Simulation summary

LDA predicts that rutile HfO2 has a calculated smallest valence-to-conduction band gap at the same k-point of 3.825 eV. Measurements on HfO2 (phase not stated) find a smallest direct gap of 5.9 eV. GGA-PBEsol predicts that GaAl4As5 (space group Imm2) has a calculated smallest valence-to-conduction band gap at the same k-point of 1.382 eV. PW91 predicts that BaSrTi2O6 (space group No. 99) has a calculated smallest valence-to-conduction band gap at the same k-point of 2.282 eV. Experimentally, BaSrTi2O6 (alloy, Pm-3m) has a smallest direct gap of 3.96 eV (film, optical transmittance). GGA-PBE gives Pb2ZrHfO6 (space group No. 99) a calculated smallest valence-to-conduction band gap at the same k-point of 2.681 eV. GW (G0W0 from PBE) predicts that ZrGeO4 (space group No. 119) (under 8 GPa) has a calculated smallest valence-to-conduction band gap at the same k-point of 5.717 eV. GGA-PBEsol predicts that NaYO2 (space group R-3m) has a calculated smallest valence-to-conduction band gap at the same k-point of 4.362 eV. LDA gives ScGe2SbTe5 (space group No. 156) a calculated smallest valence-to-conduction band gap at the same k-point of 0.415 eV. HSE06@PBE gives Si2N2O (space group No. 36) (uniaxial ε_[100] = +2%, ε_⊥ = 0) a calculated smallest valence-to-conduction band gap at the same k-point of 6.160 eV. PBE+D3 predicts that Ca2AsCl (space group No. 156) (-1.5% (0001) biaxial strain) has a calculated smallest valence-to-conduction band gap at the same k-point of 1.914 eV. GW (G0W0 from PBE) gives Ba2SnTiO6 (space group Amm2) a calculated smallest valence-to-conduction band gap at the same k-point of 4.236 eV. GGA-PBE gives a 2D sheet of PbF4 a calculated smallest valence-to-conduction band gap at the same k-point of 2.856 eV. HSE gives Hf2SiN4 (space group No. 122) a calculated smallest valence-to-conduction band gap at the same k-point of 2.837 eV. r²SCAN gives Hf2TiSe6 (space group No. 164) a calculated smallest valence-to-conduction band gap at the same k-point of 0.395 eV. PBE0+D3(BJ)-ATM gives Sc2TaVO8 (space group No. 82) (-1.5% (001) biaxial strain) a calculated smallest valence-to-conduction band gap at the same k-point of 4.910 eV. GGA-PBE gives KLaTi2O6 (space group No. 38) ([100]–[001] shear strain: +2.25%) a calculated smallest valence-to-conduction band gap at the same k-point of 2.511 eV. r²SCAN+D4 gives In3GaP2As2 (space group No. 115) ([100]–[001] shear strain: +1.5%) a calculated smallest valence-to-conduction band gap at the same k-point of 0.386 eV. r²SCAN predicts that In2AlAs3 (space group No. 6) (-1.2% strain applied along the [100] axis) has a calculated smallest valence-to-conduction band gap at the same k-point of 0.795 eV. GGA-PBEsol gives GaAl3O6 (space group No. 148) (+1% (0001) biaxial strain) a calculated smallest valence-to-conduction band gap at the same k-point of 4.631 eV. Measurements on GaAl3O6 (alloy, R-3c) find a band gap of 7.88 eV (film, XPS energy-loss onset). GW (G0W0 from PBE) predicts that w-BN (+3% (0001) biaxial strain) has a calculated smallest valence-to-conduction band gap at the same k-point of 9.702 eV. As measured, BN (hexagonal (h-BN), P63/mmc) has a smallest direct gap of 6.4 eV (film, 300 K, photocurrent spectroscopy). HSE06@PBE gives CdSiMoO6 (space group No. 149) (+2.4% strain applied along the [1-100] axis) a calculated smallest valence-to-conduction band gap at the same k-point of 3.917 eV. GGA-PBEsol gives Mg2Cd2SeTe3 (space group No. 8) (+0.8% strain applied along the [001] axis) a calculated smallest valence-to-conduction band gap at the same k-point of 1.217 eV. PBEsol0 gives wurtzite InSb (space group No. 186) (under 3 GPa) a calculated smallest valence-to-conduction band gap at the same k-point of 0.878 eV. When InSb (zincblende, F-43m) at ambient pressure is measured, the band gap is 0.17 eV (300 K). WC gives Rb2Cs2PCl (space group No. 166) (remark: doubtful: the gap is so narrow that the bands may be crossed or inverted) a calculated smallest valence-to-conduction band gap at the same k-point of 0.276 eV. HSE06@PBE predicts that BaZnO2 (space group P3121) has a calculated smallest valence-to-conduction band gap at the same k-point of 3.864 eV.